Simulation summary

With HSE06 hybrid DFT, we obtain for Ac2HfN2S2 (space group I4/mmm) an E_f of -2.1 eV/atom.
With DFT (PBEsol), we obtain for Co2Cu3 (space group R-3m) an E_f of 0.0 eV/atom.
With DFT (PBEsol), we obtain for CuGa2Te4 (space group P-42m) an E_f of -0.2 eV/atom.
Calculations on PdNi4Cu4In3 (space group P3m1) with r2SCAN-L (remark: doubtful: it includes the strain energy of another functional's geometry) yield an E_f of 0.0 eV/atom.
Calculations on Bi2S3O10 (space group C2/c) with MACE-MPA-0 (machine-learned potential) yield an E_f of -1.5 eV/atom.
With r2SCAN+SOC, we obtain for LaCuAl4Ge2 (space group R-3m) an E_f of -0.4 eV/atom.
In the lab, Bi2Te3 (R-3m) shows a formation enthalpy of -0.1642 eV/atom (powder, 298 K, EMF of concentration cells). With r2SCAN+rVV10, we obtain for Bi2Te3 (space group R-3c) (remark: doubtful: it includes the strain energy of another functional's geometry) an E_f of -0.2 eV/atom.
With DFT (PBEsol), we obtain for Sc2GaAlN4 (space group Cm) an E_f of -1.4 eV/atom.
With r2SCAN meta-GGA, we obtain for RhCu7 (space group Fm-3m) an E_f of 0.0 eV/atom.
Calculations on Hf2Ga3 (space group Cmcm) with r2SCAN+rVV10 yield an E_f of -0.5 eV/atom.
Calculations on Ni5Ge (space group Cmmm) with DFT (PBEsol) yield an E_f of -0.2 eV/atom.
With r2SCAN meta-GGA, we obtain for Na2TeF6 (space group P-31c) an E_f of -2.6 eV/atom.
Measurements on HfPd3 (P63/mmc) find a formation enthalpy of -354 kJ/mol, or -0.917 eV per atom. With r2SCAN meta-GGA, we obtain for HfPd3 (space group Pm-3m) an E_f of -0.9 eV/atom.
With r2SCAN+rVV10, we obtain for ScTiNi (space group P-62m) an E_f of -0.3 eV/atom.
With DFT (PBEsol), we obtain for TaNb3As2N2 (space group Cm) an E_f of -0.8 eV/atom.
Calculations on KHI2 (space group R-3m) with AM05 yield an E_f of -0.8 eV/atom.